Calculated properties

LaPt₂Zn₃ (P6/mmm, No. 191) / r2SCAN / V/N: 18.1 Å³/atom
Ga₂Se₂Te (I4₁md, No. 109), +0.5% biaxial strain parallel to (100) / MS2 / V/N: 29.2 Å³/atom; vs expt.: unstrained Ga2Se2Te (I41md): volume = 28.26 Å³/atom (diffraction)
Li₂SrPH (Cmcm, No. 63) / PBEsol / V/N: 15.8 Å³/atom
carbon disulfide (Pnma, No. 62) / rVV10 / V/N: 25.0 Å³/atom
AlCuS₂ (R-3m, No. 166) / r2SCAN / V/N: 18.4 Å³/atom; vs expt.: AlCuS2 (I-42d): volume = 18.57 Å³/atom (diffraction)
MnCo2PtNi4 (P4/mmm) / LDA / V/N: 10.8 Å³/atom
ordered Cd₀.₅Zn₀.₅PbO₂ (Imm2, No. 44), P = 7.5 GPa / PBEsol / V/N: 14.9 Å³/atom
Ba₂RuCdO₆ (Fm-3m, No. 225) / MACE-MPA-0 (machine-learned potential) / V/N: 15.0 Å³/atom
C₁₁H₁₇NO₃ (P1, No. 1), P = 4 GPa / PET-MAD-S 1.6+D3(BJ) (machine-learned potential) / V/N: 6.9 Å³/atom; vs expt.: C11H17NO3 (P1) at ambient pressure: volume = 8.79 Å³/atom (150 K, diffraction)
TaMoCo₃Cu (R3m, No. 160) / PET-OMat-S (machine-learned potential) / V/N: 12.6 Å³/atom
CaZnPH (R-3m, No. 166) / PBEsol / V/N: 16.2 Å³/atom
LuInO3 (R3c) / r2SCAN / V/N: 13.2 Å³/atom
CrTi2HfN4 (Cmmm), -0.5% uniaxial strain along [010] / PBEsol / V/N: 9.5 Å³/atom
ordered Zr₃Ge₀.₅Si₀.₅ (P-6m2, No. 187) / r2SCAN / V/N: 20.2 Å³/atom
ZnWN₂ (P6₃mc, No. 186), P = 5 GPa / mBEEF / V/N: 10.3 Å³/atom
NbRhAl₅ (P4/mmm, No. 123) / AM05 / V/N: 16.0 Å³/atom
LaScRu₂O₆ (R3, No. 146) / r2SCAN / V/N: 12.2 Å³/atom
Fe₃SnTe₂ (P6₃/mmc, No. 194) / rVV10 / V/N: 21.6 Å³/atom
BSiSbN4 (R3) / PBEsol / V/N: 14.7 Å³/atom
NbWMn₂ (P4/mmm, No. 123), ordering with P4/mmm symmetry, 33% of pairs unlike / MACE-MPA-0 (machine-learned potential) / V/N: 13.9 Å³/atom
Ni₂VSi (Pmc2₁, No. 26) / r2SCAN / V/N: 11.7 Å³/atom
Pb2STe (P-1) / PBEsol / V/N: 29.1 Å³/atom
TiTa₅Al₂ (P-4m2, No. 115) / AM05 / V/N: 16.9 Å³/atom
Hf3Ni4Zn2 (C2/m) / HSE06 / V/N: 15.1 Å³/atom
Mn3Co2Ni7 (Pmmm) / PBEsol / V/N: 10.6 Å³/atom
Mn₁₂Si₅ (R32, No. 155) / PBEsol / V/N: 11.2 Å³/atom
CdZn₂SeTe₂ (P3m1, No. 156), uniaxial [11-20] strain of +0.75% / r2SCAN / V/N: 28.8 Å³/atom
Ti₄Mo₃ (Cm, No. 8), P = 10 GPa / EAM (force field) / V/N: 15.7 Å³/atom
C₂N₂S (Cmce, No. 64) / rVV10 / V/N: 19.0 Å³/atom; vs expt.: C2N2S (Pbca): volume = 18.88 Å³/atom (diffraction)
Sr₃NiBi₂O₉ (P-3m1, No. 164) / SevenNet-0 (machine-learned potential) / V/N: 14.5 Å³/atom
In₂B₂PAs₃ (Cm, No. 8), +0.75% biaxial strain parallel to (010) / PET-OMAD-S (machine-learned potential) / V/N: 19.6 Å³/atom
triclinic copper tungstate, uniaxial [001] strain of +3% / PBEsol / V/N: 11.2 Å³/atom; vs expt.: unstrained CuWO4 (P-1): volume = 11.10 Å³/atom (diffraction)